In experiments on bulk AlAs (phase not stated), the smallest direct gap is 3.05 eV (4 K). revPBE gives the (10-10) surface of wurtzite AlAs [P63mc] (14.0 Å film) a calculated minimum direct band gap of 1.784 eV. HSE06@PBE gives the (11-20) surface plane of MgCdZnO3 (magnesium cadmium zinc oxide) [P3m1] (10.1 Å film) a calculated minimum direct band gap of 2.509 eV. As measured, bulk ZnO (zinc blende, F-43m) has a band gap of 3.27 eV. PBE0@PBE predicts that the (110) surface plane of ZnO (zinc oxide) [F-43m] (6.5 Å film) has a calculated minimum direct band gap of 3.701 eV. Experiment gives LiNbO3 (R3c) a smallest direct gap of 4.3 eV (single crystal, 298 K, direct transition). HSE06@PBE predicts that trigonal LiNbO3 has a calculated minimum direct band gap of 5.501 eV. In experiments on InSe (hexagonal layered), the smallest direct gap is 1.4 eV. HSE06@PBE gives InSe [Pnnm] a calculated minimum direct band gap of 1.658 eV. HSE06@PBE gives a two-dimensional (2D) nanosheet of Sn2ZnO3 (tin zinc oxide) [P21/m] (2 layers) a calculated minimum direct band gap of 1.913 eV. In experiments on bulk ZrO2 (monoclinic, P21/c), the smallest direct gap is 5.3 eV (electron energy loss spectroscopy). HSE06@PBE predicts that the (010) surface of monoclinic ZrO2 [P21/c] (10.5 Å film) has a calculated minimum direct band gap of 3.514 eV. HSEsol predicts that a (11-20) film of LuScSbBi (about 9 Å thick, with As for the outermost Bi) has a calculated minimum direct band gap of 1.016 eV. HSE06@PBE gives a two-dimensional (2D) nanosheet of Ge2 Se1 Sn2 Te3 [Pm] (2 layers) (remark: doubtful: the step to a band edge, which was taken from another method's bands, may not hold here) a calculated minimum direct band gap of 0.441 eV. GLLB-SC gives a N2 Si1 Zn1(11-20) slab [P3m1] (9.1 Å film) a calculated minimum direct band gap of 2.641 eV. In the lab, bulk NaBr (rock-salt, Fm-3m) shows a band gap of 7.5 eV (approximate). HSE06@PBE predicts that the (001) surface of rock-salt NaBr [Fm-3m] (11.9 Å film) has a calculated minimum direct band gap of 5.408 eV. HSEsol predicts that a tetragonal SiS2(110) slab (13.6 Å film) has a calculated minimum direct band gap of 3.503 eV. HSE06@PBE predicts that a two-dimensional (2D) nanosheet of Cd1 P1 Te3 [R-3] (1 layer) has a calculated minimum direct band gap of 1.410 eV. DFT (LDA) predicts that Y2ScAlO6 (yttrium scandium aluminum oxide) [R-3] has a calculated minimum direct band gap of 4.327 eV. PBE+D3 predicts that a two-dimensional (2D) nanosheet of InGaS2 (indium gallium sulfide) [P-3m1] (2 layers) has a calculated minimum direct band gap of 1.607 eV. Experimentally, BP (F-43m) has a smallest direct gap of 4.25 eV (film, photo- and electroreflectance). DFT (LDA) predicts that a zincblende BP(110) slab (6.4 Å film) has a calculated minimum direct band gap of 1.396 eV. HSE06@PBE gives CsLuS2 [R-3m] a calculated minimum direct band gap of 3.839 eV. Measurements on bulk C (diamond, Fd-3m) find a smallest direct gap of 7.4 eV (single crystal, 300 K, type IIa, optical). HSE06@PBE predicts that the (110) surface plane of cubic diamond (C) (6.3 Å film, hydrogen-capped) has a calculated minimum direct band gap of 3.028 eV. r2SCAN+D3(BJ) predicts that I1 In2 Sb1 [P63mc] has a calculated minimum direct band gap of 1.125 eV. vdW-DF-cx gives a Ge1 Si3(001) slab [C2/m] (6.7 Å film, hydrogen-capped) a calculated minimum direct band gap of 1.769 eV. DFT-r2SCAN gives Al5 As1 P4 [Imm2] a calculated minimum direct band gap of 1.761 eV. HSE06@PBE gives BaZnO2 (barium zinc oxide) [P3121] a calculated minimum direct band gap of 4.061 eV. HSE06@PBE predicts that the (100) surface of AlGaAs2 [P-4m2] (10.2 Å film) has a calculated minimum direct band gap of 1.953 eV. Experiment gives bulk MgTe (β, wurtzite, P63mc) a band gap of 3.49 eV (direct). DFT (LDA) gives a wurtzite MgTe(10-10) slab (8.0 Å film) a calculated minimum direct band gap of 2.336 eV. DFT-PBE gives the (100) surface of LiLaTiO4 [P4/nmm] (3.8 Å film) a calculated minimum direct band gap of 3.500 eV. In experiments on bulk GeO2 (hexagonal, quartz type, P3121), the band gap is 6.6 eV. HSE06@PBE predicts that the (0001) surface of alpha-quartz GeO2 [P3221] (5.7 Å film) has a calculated minimum direct band gap of 3.916 eV. HSE06@PBE predicts that a two-dimensional (2D) nanosheet of Ge1 H1 Si3 (with Br for the outermost H) has a calculated minimum direct band gap of 1.180 eV. DFT-HSE06 gives a thin film exposing the (010) face of YScInN3 (yttrium scandium indium nitride) (about 7 Å thick (on the ordered crystal's own axes)) a calculated minimum direct band gap of 2.493 eV. HSE06@PBE predicts that a thin film exposing the (100) face of Mg5ZnO6 (magnesium zinc oxide) (about 13 Å thick, with Sn for the outermost Mg) has a calculated minimum direct band gap of 3.074 eV. In experiments on bulk LiCl (Fm-3m), the optical gap is 8.6 eV (lowest absorption peak). DFT-PBE predicts that a wurtzite LiCl(10-10) slab (13.6 Å film) has a calculated minimum direct band gap of 5.766 eV. r2SCAN+rVV10 gives a two-dimensional (2D) nanosheet of S3 Se1 Sn2 [P-3m1] (2 layers) a calculated minimum direct band gap of 1.512 eV. Experimentally, BN (hexagonal (layered), P63/mmc) has a smallest direct gap of 6.42 eV (film, 300 K, photocurrent excitation spectroscopy). HSE06@PBE gives a w-BN(10-10) slab (11.1 Å film) a calculated minimum direct band gap of 6.238 eV.